## Y4SiS3 (I4/mmm, tetragonal)
r²SCAN+rVV10 results
bulk elastic modulus: 91 GPa

## K2PdSe2 (Immm, orthorhombic)
r2SCAN results
bulk elastic modulus: 32 GPa

## MoRu6Al5 (Immm, orthorhombic)
r2SCAN results
bulk elastic modulus: 236 GPa

## BaMnB2O5 (P21/c)
r²SCAN+U results
bulk elastic modulus: 77 GPa

## NdMn4Al8 (I4/mmm, tetragonal)
r2SCAN results
bulk elastic modulus: 93 GPa

## Hf2N (Pnnm, orthorhombic)
r2SCAN results
bulk elastic modulus: 199 GPa

## alpha-Sb2Te3
r²SCAN+rVV10 results
bulk elastic modulus: 31 GPa
measured: bulk modulus = 40 GPa (equation of state with B' = 4.0)

## HoBiSe3 (Pnma)
r²SCAN+rVV10 results
bulk elastic modulus: 41 GPa

## SrSn3Sb4 (Pnma, orthorhombic)
r²SCAN+rVV10 results
bulk elastic modulus: 35 GPa

## Sr3CuGa2 (C2/c, monoclinic)
r2SCAN results
bulk elastic modulus: 32 GPa

## Cu4Si (I4/m)
r2SCAN results
bulk elastic modulus: 165 GPa

## Zr2CN (P4/mmm, tetragonal)
r2SCAN results
bulk elastic modulus: 249 GPa